Computed values

| compound | symmetry | system | functional | volume [Å³ per atom] | lab value |
|---|---|---|---|---|---|
| rutile-type CaCl₂ | - | - | MACE-MPA-0 (machine-learned potential) | 29 | CaCl2 (Pnnm): volume 28.09 Å³/atom (diffraction) |
| Mg₃BN₃ | No. 123 | external pressure of 15 GPa | B1WC | 10 | Mg3BN3 (P63/mmc) at ambient pressure: volume 12.46 Å³/atom (diffraction) |
| stannite-type Cu₂CdSnTe₄ | - | - | PET-MAD-S 1.6 (machine-learned potential) | 30 | - |
| Al₅P₂As₂Bi | No. 160 | (0001)-plane biaxial strain: -1% | DFT-r2SCAN | 23 | - |
| In₅P₄Sb | No. 119 | (001)-plane biaxial strain: -1% | DFT-PBEsol | 27 | - |
| AlSiP | No. 156 | - | DFT-r2SCAN | 20 | - |
| ScZnGaAl | No. 47 | - | HISS | 17 | - |
| LiAgPb₂Cl₆ | No. 146 | - | DFT-r2SCAN | 27 | - |